Se1 Ta2 in P4/nmm, -2.4% [110] uniaxial strain by r2SCAN+D3(BJ) => computed electronic band gap 0.00 eV; vs experimental value: unstrained Se1 Ta2 (P4/nmm): band gap 0 eV (a metal, no gap)
In1 O1 Sr3 in Pm-3m by r2SCAN (remark: without LO-TO splitting) => highest-frequency Γ mode without LO–TO splitting 228 cm⁻¹
Ba2 Cd1 O3 in P-3m1 by LDA (VWN) => directionally averaged hole effective mass (harmonic mean) 0.956 mₑ
KGaSe2 in C2/c, +1.6% biaxial strain in the (001) plane by r2SCAN => volume 31.1 A^3/atom
Hg1 S6 Se1 Zn6 in R3m by PBEsol => CBM effective mass 0.14 mₑ
Ba1 Hf1 O8 Sb2 in C2/m by PBEsol => computed electronic band gap 2.46 eV
LaScIn4 in P6/mmm by HSE12+SOC (remark: doubtful) => density of states within about 0.2 eV of the Fermi energy 0.330 states/eV per atom
BaSrCl4 in R-3m by HSE12 => directionally averaged hole effective mass (harmonic mean) 1.202 mₑ, shear modulus (VRH average) 13.13 GPa, VRH Young's modulus 34.84 GPa, elastic stiffness c11 49.22 GPa, elastic stiffness c12 24.18 GPa, elastic stiffness c13 26.82 GPa
Pt in P63/mmc by TM => computed electronic band gap 0.00 eV; vs experimental value: Pt (phase not stated): band gap 0 eV (a metal, no gap)
Ca1 Pb1 Te2 in R-3m by LDA => directionally averaged hole effective mass (harmonic mean) 0.223 mₑ, shear modulus (VRH average) 25.78 GPa, VRH Young's modulus 65.24 GPa, elastic stiffness c11 77.25 GPa, elastic stiffness c12 23.19 GPa
Al1 B3 P4 in Cm by PBEsol => volume 13.6 A^3/atom
ordered Cs2S0.5Se0.5 in R-3m by HLE17 => computed electronic band gap 2.96 eV
MgHg2ZnTe4 in P3m1 by r2SCAN => computed direct band gap 0.468 eV
ordered ZnSe0.125Te0.875 in P3m1, -3% equibiaxial strain in (10-10), other strain components zero by GW (G0W0@r2SCAN) => computed direct band gap 1.857 eV
In2AlNAs2 in P3m1 by r2SCAN+SOC => computed electronic band gap 0.00 eV
In1 Mg5 Pd1 in P4/mmm by rev-vdW-DF2 => density of states within about 0.2 eV of the Fermi energy 0.330 states/eV per atom